Simulation summary

[PET-MAD-S 1.6 (machine-learned potential)] Hf2CN (space group No. 166), +2% biaxial strain in the (11-20) plane: volume = 12.5 Å³ per atom
[DFT-PBE] Nb3CrP3 (space group No. 63): volume = 15.6 Å³ per atom
[GFN1-xTB (tight binding)] wurtzite GaN (space group No. 186): volume = 13.0 Å³ per atom [measured: volume 11.52 Å³/atom (diffraction)]
[Tersoff (force field)] ordered Si0.5Ge0.5 (space group No. 51), -1.6% uniaxial strain along [001]: volume = 21.1 Å³ per atom
[DFT-PBE] YAl3N4 (space group No. 166): volume = 10.0 Å³ per atom
[SevenNet-l3i5+D3(BJ) (machine-learned potential)] Cd3Mg3SSe5 (space group P3m1): volume = 26.8 Å³ per atom
[PET-OMat-S+D3(BJ) (machine-learned potential)] ordered Mg0.25Zn0.75O (space group No. 7): volume = 12.1 Å³ per atom
[DFT-PBEsol] RuWO5 (space group No. 107): volume = 16.9 Å³ per atom
[DFT-r2SCAN] fluorite-type CoSi2 (space group Fm-3m), -2% biaxial strain in the (001) plane: volume = 12.3 Å³ per atom [measured: unstrained CoSi2 (Fm-3m): volume 12.87 Å³/atom (diffraction)]
[DFT-PBEsol] MoCrGe2S2 (space group No. 10), -1.5% biaxial strain in the (001) plane: volume = 16.9 Å³ per atom
[GFN1-xTB (tight binding)] ordered Ga0.5Al0.5P (space group No. 160), -1.5% biaxial strain in the (0001) plane: volume = 22.5 Å³ per atom
[DFT-PBEsol] La3Au (space group No. 194): volume = 28.2 Å³ per atom
[DFT-PBEsol] ScTaO4 (space group No. 36): volume = 12.6 Å³ per atom
[PBE+D3(BJ)] CrVS4 (space group No. 10), -1.5% biaxial strain in the (001) plane: volume = 15.8 Å³ per atom
[RPBE] Si3P4 (space group No. 176), at 2 GPa: volume = 21.5 Å³ per atom
[r²SCAN+D3(BJ)] 2H-WSSe (space group P63mc), -1% biaxial strain in the (0001) plane: volume = 18.9 Å³ per atom
[DFT-PBEsol] hexagonal WO3 (space group No. 191): volume = 15.1 Å³ per atom [measured: volume 14.99 Å³/atom (diffraction)]
[PET-OMat-S (machine-learned potential)] Ti2Co2GeSi (space group P-6): volume = 13.4 Å³ per atom
[DFT-PBEsol] ordered ZnS0.5Se0.5 (space group No. 166): volume = 17.1 Å³ per atom
[PET-MAD-S 1.6 (machine-learned potential)] Si3C2 (space group No. 44), at 20 GPa: volume = 10.6 Å³ per atom
[rSCAN] VRuSi (space group No. 216): volume = 15.3 Å³ per atom
[SevenNet-l3i5 (machine-learned potential)] hexagonal MnTe, -3% biaxial strain in the (0001) plane (remark: doubtful: it relaxed to a cell whose proportions differ from the given one's by over 8%): volume = 22.4 Å³ per atom [measured: unstrained MnTe (P63/mmc): volume 25.70 Å³/atom (300 K, diffraction)]
[SevenNet-0 (machine-learned potential)] Pt3NiGe2Si2 (space group No. 6): volume = 15.3 Å³ per atom
[DFT-PBE] TiVP4O14 (space group No. 1), -2% biaxial strain in the (001) plane: volume = 13.1 Å³ per atom
[PET-OMat-S (machine-learned potential)] Ge3Si3N8 (space group Pm): volume = 11.6 Å³ per atom
[DFT-PBE] PtNi3SiGe3 (space group No. 6): volume = 14.3 Å³ per atom
[rev-vdW-DF2] NbWS3Se (space group P3m1), +3% biaxial strain in the (0001) plane: volume = 20.2 Å³ per atom
[DFT-PBE] zinc-blende AlAs, +1.5% biaxial strain in the (001) plane: volume = 23.9 Å³ per atom [measured: unstrained AlAs (F-43m): volume 22.67 Å³/atom (diffraction)]
[PET-MAD-S 1.6 (machine-learned potential)] ordered AlP0.375As0.625 (space group No. 8), Cm order with 33% unlike pairs: volume = 22.0 Å³ per atom
[SevenNet-0 (machine-learned potential)] Ba3Al2ZrO8 (space group No. 8): volume = 13.9 Å³ per atom
[DFT-PBEsol] CaYb (space group No. 59): volume = 38.9 Å³ per atom
[DFT-PBEsol] AgCu2Au (space group No. 156): volume = 14.3 Å³ per atom